First-principles data

Ba4Zr3O10 in I4/mmm by SevenNet-l3i5+D3(BJ) (machine-learned potential) => atomic volume 16.0 Å^3/atom
Ta₈Nb₃ in C2/m, at 3 GPa by CHGNet 0.3.0 (machine-learned potential) => atomic volume 18.1 Å^3/atom
NaLaNiCuAs2 in P-6m2, +0.8% biaxial strain in the (0001) plane by DFT-PBEsol => atomic volume 20.0 Å^3/atom
LaRh₂Ga₂ in P4/nmm by r2SCAN+rVV10 => atomic volume 18.6 Å^3/atom
Zr₂N₂Te in P3̄m1 by PET-OMAD-S (machine-learned potential) => atomic volume 16.4 Å^3/atom
Sc₃In₃WO₁₂ in R3 by DFT-PBEsol => atomic volume 11.8 Å^3/atom
Tl2SnCl6 in Fm-3m, +1.5% biaxial strain in the (001) plane by DFT-PBEsol => atomic volume 27.0 Å^3/atom [experimental value: unstrained Tl2SnCl6 (Fm-3m): volume 27.53 Å³/atom (diffraction)]
HfIrSi₅ in P4/mmm by DFT-PBEsol => atomic volume 15.4 Å^3/atom
RhSnTe in P21/c, at 1 GPa by hybrid DFT (HSE06) => atomic volume 21.9 Å^3/atom
TiF₃Cl in Pm3̄m by DFT (LDA) => atomic volume 11.9 Å^3/atom
Ta₄AlW₅ in P4/mmm by PET-OMat-S (machine-learned potential) => atomic volume 16.8 Å^3/atom
Pt4CuAl3 in P2/m by SG4 => atomic volume 14.0 Å^3/atom
EuCa₂Sn₄ in Immm by DFT-PBEsol => atomic volume 29.6 Å^3/atom
Fe6Al5Ga3 in Pm by SevenNet-l3i5 (machine-learned potential) => atomic volume 13.4 Å^3/atom
Tl₂CoSnTe₄ in I4̄2m by DFT (r2SCAN) => atomic volume 32.6 Å^3/atom
PbRuO₃ in P2₁/m by r2SCAN+D3(BJ) => atomic volume 13.1 Å^3/atom
Zr₂MoGa₂ in P4/mbm by PET-OMAD-S (machine-learned potential) => atomic volume 17.6 Å^3/atom
CaCu₃O₄ in Cmmm, -1% uniaxial strain along [010] by DFT (r2SCAN) => atomic volume 11.9 Å^3/atom
C₁₂H₁₂S₄ in P2₁/c, at 2 GPa by r2SCAN+D3(BJ) => atomic volume 9.1 Å^3/atom [experimental value: C12H12S4 (P21/c) at ambient pressure: volume 10.66 Å³/atom (296 K, diffraction)]
ordered Ga₀.₂₅In₀.₇₅N in C2/m by DFT (r2SCAN) => atomic volume 11.9 Å^3/atom
ZrRhGa in P6̄2m by DFT (r2SCAN) => atomic volume 16.9 Å^3/atom
Sc4RuAu2Ga in R-3m by MACE-MPA-0 (machine-learned potential) => atomic volume 18.7 Å^3/atom
ScAlN2 in Cm by MACE-MPA-0 (machine-learned potential) => atomic volume 10.2 Å^3/atom
Zn₄Ag₃ in I4/mmm by DFT (r2SCAN) => atomic volume 15.3 Å^3/atom